Simulation summary

We ran r2SCAN+rVV10 on Ti2MoCd (No. 65) and found that its net magnetization is 0.00 μ_B/atom.

We ran r2SCAN on CsAlP2O7 (P21/c) and found that its high-frequency dielectric constant is 2.62.

We ran optB86b-vdW on Zr2HI3Br3 (No. 38) and found that its net magnetization is 0.00 μ_B/atom.

In experiments on ZnIn2S4 (hexagonal, P63mc), the band gap is 2.5 eV (powder, 300 K, UV-Vis diffuse reflectance). We ran HSE06 on ZnIn2S4 (P21/m) and found that its theoretical bandgap energy is 2.48 eV.

We ran r2SCAN on thorium hexaboride (No. 221) and found that its line resistivity at 8 nm linewidth and 300 K (square cross-section, r2SCAN) is 20.4 uOhm cm.

We ran optB86b-vdW on Hg2SnSe4 (No. 82) and found that its formation energy is -0.23 eV atom⁻¹.

We ran r2SCAN+rVV10, from the Fermi surface on Nd2SbTe3 (No. 49) and found that its ⟨ω_p⟩ is 4.59 eV.

When europium ditelluride (No. 140) is calculated with r2SCAN+rVV10 (remark: the magnetic order is undecided), the net magnetization is 0.00 μ_B/atom.

Experimentally, Tl2PdCl4 (P4/mmm) has a highest zone-centre phonon of 325.5 cm⁻¹ (powder, far-infrared absorption). We ran r2SCAN on Tl2PdCl4 (No. 123) (remark: without LO-TO splitting) and found that its highest optical phonon frequency at Γ is 314 cm^-1.

When PbThTe (No. 129) is calculated with r2SCAN+rVV10, the atomic volume is 30.4 A^3/atom.

When CaCdGe2O6 (No. 146) is calculated with r2SCAN, the ρ is 5.70 g/cc, the decomposition energy (negative if stable) is 41 meV per atom and the E_coh per atom is 4.82 eV atom⁻¹.

When Ta2ZnC (No. 194) is calculated with r2SCAN, the atomic volume is 14.2 A^3/atom.

We ran r2SCAN on ordered Na0.5Li0.5BaSb (No. 31) and found that its net magnetization is 0.00 μ_B/atom.

When NiRhH2 (I41/amd) is calculated with PBEsol (remark: the magnetic order is undecided), the maximum local magnetic moment is 0.28 μB, the saturation magnetization is 0.24 T, the absolute value of the spin polarization at E_F is 41 % and the E(lowest non-FM order) − E(FM) is 4 meV per magnetic atom.

When CdI2-type tin diselenide is calculated with r2SCAN's bands fitted to HSE06's (with spin-orbit coupling), the electronic band gap used (HSE06 hybrid functional, spin-orbit effects included) is 1.07 eV.

We ran PBE on TiFeSb (F-43m) and found that its spin polarization P of the electric current (P < 0 for minority spin) is -85 % and its ω_p↑² − ω_p↓² (↑ majority spin, ↓ minority spin) is -6.5 eV².

When ordered K0.5Na0.5BO2 (No. 5) is calculated with HSE06, the net magnetization is 0.00 μ_B/atom.

When Ca2HfTiO6 (R3) (no spin) is calculated with r2SCAN, the atomic volume is 12.2 A^3/atom.

When YCd3 (No. 221) is calculated with PBE, the formation energy is -0.27 eV atom⁻¹.

We ran r2SCAN on Ba2CePtO6 (No. 225) and found that its elastic shear modulus is 67 GPa and its Young's modulus is 176 GPa.

When ZnInAlO4 (No. 160) is calculated with HSE06, the theoretical min. direct gap is 3.66 eV.

We ran r2SCAN+rVV10 on scandium oxyiodide (No. 129) and found that its electron effective mass m* is 2.18 mₑ.

We ran r2SCAN+rVV10, from the Fermi surface on anti-ReO3-type sodium nitride and found that its ⟨ω_p⟩ is 0.56 eV.

When Cs2SnCl4 (Aea2) is calculated with r2SCAN+rVV10, the formation energy is -1.88 eV atom⁻¹.